DFT results

According to r2SCAN, TiWRe2 [Fm-3m] has a bulk modulus of 304 GPa.
At the r²SCAN, Reuss's bound at 300 K level, trigonal AlSi₂As [P3m1] shows a r2SCAN Reuss-averaged bulk modulus at 300 K of 83.1 GPa.
At the r2SCAN level, monoclinic Cu₂CdTiS₄ [Pc] shows an energy above the convex hull of competing phases of 37 meV per atom.
According to r²SCAN+rVV10, a monoclinic MgCdCl₄(001) slab [P2/m] has a surface formation energy of 0.1 J/m^2.
According to r2SCAN, a cubic TlBi(211) slab [Pm-3m] (remark: perhaps lowered by a distortion) has a surface formation energy of 0.1 J/m^2.
According to r²SCAN+U+rVV10, monoclinic vanadium(V) oxide [P2₁/m] (non-spin-polarized) has an E_form of -2.2 eV/atom. When V2O5 (Pmmn) is measured, the formation enthalpy is -1550 kJ/mol (298 K, Kubaschewski thermochemical tables).
At the r2SCAN level, tetragonal CaY₄As₄Te [I4/m] shows a bulk modulus of 70 GPa.
At the PBEsol level, orthorhombic Sr₂ReC₂ [Pnma] shows a net spin moment of 0.0 μB per atom.
According to HSE06, 2H-tungsten diselenide has a computed bandgap energy of 1.6 eV. As measured, it has a band gap of 1.3 eV (2H, time-resolved ARPES).
According to Ziman's formula (on r²SCAN's electron-phonon coupling, with PBEsol's spin-orbit correction), rhombohedral CaIrAl₄As₂ [R-3m] (spin-orbit: if heavy) has a temperature coefficient of the phonon-limited resistivity at 300 K (r2SCAN, with any spin-orbit correction) of 0.405 % per K.
According to r2SCAN, CuMo2O7 [C2] has an E_form of -1.8 eV/atom.
According to r²SCAN+rVV10, cubic silicon monotelluride [Fm-3m] has a net spin moment of 0.0 μB per atom.
At the r2SCAN level, rhombohedral molybdenum(VI) oxide [R-3c] shows a V/N of 13 Å³ per atom. Experimentally, MoO3 (Pnma) has a volume of 12.69 Å³/atom (diffraction).
According to r2SCAN, a monoclinic Ac₂ThSc₃Bi₄Sb₂(131) slab [C2/m] has a work function of 3.6 eV.
At the r2SCAN level, Be2SiS4 [I-42m] shows an E_form of -1.0 eV/atom.
According to r²SCAN+rVV10, a monoclinic CoGeTe(11-1) slab [P2₁/c] (non-spin-polarized) has a surface formation energy of 1.3 J/m^2.
At the r²SCAN+rVV10 level, a monoclinic Ag₂HgSiTeS₃(111) slab [Cm] shows a surface formation energy of 0.4 J/m^2.
At the r²SCAN+rVV10 level, rhombohedral Cs₂(NO₃)(N₃) [R3m] shows an E_form of -0.7 eV/atom.
According to HSE06, tetragonal SrGe₂As₂ [P4₂mc] has a computed bandgap energy of 0.5 eV.
According to r2SCAN, rhombohedral ScRhSe₃ [R3c] has a net spin moment of 0.0 μB per atom.
According to AMSET (on r²SCAN's bands), orthorhombic indium oxyhydroxide [Pmn2₁] (wavelength: 248, thickness: 2000, diameter: 50, bias: 3, gap: HSE06, bands: semilocal) has an electron drift mobility in the photodiode of 189.0 cm2/V·s and a μh (photodiode) of 3.3 cm2/V·s.
At the r2SCAN level, a tetragonal MnAg₃(116) slab [I4/mmm] shows a work function of 4.2 eV.
At the r2SCAN level, rhombohedral Lu₅YN₄ [R-3m] (remark: the magnetic order is undecided) shows a largest site-resolved magnetic moment of 0.39 μ_B, a magnetization of 0.11 T and an absolute value of the spin polarization at EF of 61 %.
At the vdW-DF-cx level, orthorhombic NbTe₅ [Cmcm] shows a net spin moment of 0.0 μB per atom.